First-principles data

compound & symmetry & case & theory & remark & result & experiment \\
\hline
α-GeTe & - & +1% biaxial strain parallel to (0001) & r²SCAN & - & lattice constant a 4.229 Å; lattice constant c 10.91 Å; density 5.900 g/cm³; mean distance to the nearest neighbour 2.829 Å; shortest distance from Te to its first shell of neighbours 2.829 Å; longest distance from Te to its first shell of neighbours 3.293 Å & unstrained GeTe (R3m): a = 4.16, c = 10.677 Å (powder XRD), density = 6.19 g/cm³ (298 K) \\
zinc-blende CdTe & #216 & +1% biaxial strain parallel to (001) & GGA-PBEsol & - & density 5.788 g/cm³; mean distance to the nearest neighbour 2.818 Å; shortest distance from Te to its first shell of neighbours 2.818 Å; longest distance from Te to its first shell of neighbours 2.818 Å; strain normal to the (001) plane -1.356 % & unstrained CdTe (F-43m): density = 5.85 g/cm³ (300 K) \\
rock-salt RbBr & - & - & PET-OMAD-S (machine-learned potential) & - & shear modulus (Hill average) 6.79 GPa; Young's modulus (Hill average) 17.24 GPa; elastic constant C11 31.14 GPa; elastic constant C12 3.11 GPa; elastic constant C44 3.99 GPa; Poisson's ratio (Hill average) 0.269 & shear modulus = 6.5 GPa (polycrystal, 298 K), Young's modulus = 16.71 GPa (NaCl structure, polycrystal, 298 K, Voigt-Reuss-Hill average of single-crystal constants, from single-crystal elastic constants), C11 = 31.52 GPa (cubic, single crystal, 300 K), C12 = 5 GPa (295 K), C44 = 3.9 GPa (single crystal, 298 K, adiabatic), Poisson's ratio = 0.298 (isotropic average of measured elastic constants) \\
HfZrCN & #123 & - & r²SCAN & - & density of states within about 0.2 eV of the Fermi level 0.223 states/eV per atom; mean Fermi velocity 9.014 10⁵ m/s; shear modulus (Hill average) 194.8 GPa; Young's modulus (Hill average) 466.5 GPa; elastic constant C11 509.0 GPa; elastic constant C12 145.6 GPa & - \\
CaAl2Si2-type BaMg$_2$As$_2$ & - & - & GGA-PBEsol & without LO-TO splitting & highest zone-center phonon frequency 266 cm-1 & - \\
CaZn2P2 & P-3m1 & - & revPBE & - & hole mass (harmonic mean over directions) 0.230 m_e & - \\
rock-salt ScS & Fm-3m & - & GGA-PBEsol & - & electrons' mean free path at 300 K 3.144 nm & - \\
hexagonal Pd$_2$Si & - & - & SCAN & - & density of states within about 0.2 eV of the Fermi level 0.213 states/eV per atom & - \\
YAs & #225 & at the lattice parameters of YSb & GGA-PBEsol & doubtful & phonon-limited resistivity at 300 K 68.3 μΩ cm & - \\
InAl$_2$P$_2$As & #156 & - & GGA-PBEsol & - & formation energy -0.39 eV/atom & - \\
InAlN2 & R-3m & - & GGA-PBEsol & - & density 6.778 g/cm³; mean distance to the nearest neighbour 2.139 Å; lattice constant a 3.074 Å; lattice constant c 15.25 Å; mean distance from the In site to its 6 nearest neighbours 2.283 Å & - \\
C & #227 & +1.6% [001] uniaxial strain & GGA-PBEsol & - & lowest optical phonon at the zone centre (negative if imaginary) 1282 cm⁻¹; mean lattice thermal conductivity at 300 K 2205 W/(m K); lattice thermal conductivity across the c axis at 300 K 2204 W/(m K); lattice thermal conductivity along the c axis at 300 K 2207 W/(m K); mean lattice thermal conductivity at 300 K with a single isotope of each element 3058 W/(m K) & C (diamond, Fd-3m): thermal conductivity = 2100 W/(m K) (298 K, CVD-grown); unstrained C (Fd-3m): thermal conductivity = 2200 W/(m K) (300 K); unstrained C (diamond, Fd-3m): thermal conductivity = 19.5 W/(cm K) (300 K) \\
body-centered tetragonal In & - & at 4 GPa & PET-OMAD-S (machine-learned potential) & doubtful: it relaxed to a cell whose proportions differ from the given one's by over 8% & elastic constant C44 18.40 GPa; Poisson's ratio (Hill average) 0.433; longitudinal speed of sound in a polycrystal 2.970 km/s; transverse speed of sound in a polycrystal 1.024 km/s; elastic Debye temperature 120.8 K & In (A6 (tetragonal), I4/mmm) at ambient pressure: transverse speed of sound = 710 m/s; In (tetragonal, I4/mmm) at ambient pressure: C44 = 6.52 GPa (single crystal), Poisson's ratio = 0.45, longitudinal speed of sound = 2460 m/s (293 K), Debye temperature = 109 K (approximate) \\
β-CoAl & - & - & r²SCAN & doubtful & mean Fermi velocity 2.932 10⁵ m/s & - \\
rock-salt BaSe & #225 & -1.5% [110] uniaxial strain, lateral dimensions fixed & TASK & - & hole mass (harmonic mean over directions) 0.636 m_e & - \\
GaAlAs$_2$ & #156 & at 4 GPa & r²SCAN & - & calculated smallest direct gap 1.439 eV & - \\
ScGaN$_2$ & #166 & -1% biaxial strain parallel to (0001) & revTPSS & - & calculated smallest direct gap 2.904 eV & - \\
MgZnO$_2$ & #123 & +4.5% shear, axes [001] and [100] & AM05+U & - & energy relative to the unstrained cell 7.224 meV/atom; shear stress 5.562 GPa & - \\
Ti$_2$InC MAX phase & - & at 10 GPa & GGA-PBEsol & - & lattice constant a 3.048 Å; lattice constant c 13.71 Å; density 6.704 g/cm³; mean distance to the nearest neighbour 2.286 Å; shortest distance from In to its first shell of neighbours 2.915 Å; longest distance from In to its first shell of neighbours 3.048 Å & Ti2InC (P63/mmc) at ambient pressure: a = 3.134, c = 14.077 Å (polycrystal, X-ray diffraction), density = 6.2 g/cm³ (theoretical density from lattice parameters) \\
GaAlN$_2$ & #160 & - & GGA-PBEsol & - & density 4.737 g/cm³; mean distance to the nearest neighbour 1.905 Å; lattice constant a 3.139 Å; lattice constant c 15.38 Å; mean distance from the N site to its 4 nearest neighbours 1.922 Å & - \\
γ-VH2 & Fm-3m & -0.5% biaxial strain in the (001) plane & GGA-PBEsol & - & resistivity from phonons at 300 K (in the basal plane) 12.08 μΩ cm; resistivity from phonons at 300 K (along c) 11.46 μΩ cm; electron-phonon coupling constant λ 0.307; electrons' mean free path at 300 K 6.066 nm & - \\
fluorite CdF$_2$ & #225 & at 5 GPa & GLLB-SC & - & mean electron effective mass 0.47 m_e & CdF2 (Fm-3m) at ambient pressure: electron mass = 0.4 m_e \\
Zr2Ni & I4/mcm & at 6 GPa & r²SCAN & - & volume 17.5 Å³/atom & Zr2Ni (I4/mcm) at ambient pressure: volume = 18.32 Å³/atom (diffraction) \\
nantokite (CuCl) & - & - & r²SCAN & - & mean electron effective mass 0.27 m_e & electron mass = 0.43 m_e (experimental value from a literature table) \\
Hg$_2$S & #224 & - & optB88-vdW & - & calculated band gap 0.00 eV & - \\
BeTe & F-43m & - & RPBE+D3 & - & calculated band gap 3.06 eV & band gap = 2.7 eV (zincblende) \\
anatase TiO2 & I41/amd & - & GGA-PBEsol & - & bulk modulus 190 GPa & bulk modulus = 183 GPa (anatase) \\
perovskite Ti$_3$AlC & - & -1.5% biaxial strain parallel to (001) & r²SCAN & - & volume 14.1 Å³/atom & - \\
zinc-blende ZnO & - & +2% biaxial strain parallel to (111) & GGA-PBEsol & - & shear modulus (Hill average) 41.42 GPa; Young's modulus (Hill average) 112.5 GPa; energy relative to the unstrained cell 6.125 meV/atom; mean in-plane stress, positive in tension 4.838 GPa; Poisson's ratio (Hill average) 0.358 & unstrained ZnO (P63mc): shear modulus = 47 GPa, Poisson's ratio = 0.36 (polycrystal, 298 K); unstrained ZnO (hexagonal, P63mc): Young's modulus = 122 GPa (293 K, polycrystal average from single-crystal data) \\
Zn2STe & R3m & -1.5% uniaxial strain along [0001] & PBE+U & - & volume 24.2 Å³/atom & - \\
Cu4IBr3 & P-43m & - & PET-OMAD-S (machine-learned potential) & - & bulk modulus 52 GPa & - \\
BeZnSeTe & #156 & +0.75% biaxial strain parallel to (0001) & GGA-PBEsol & - & strain normal to the (0001) plane -0.330 % & - \\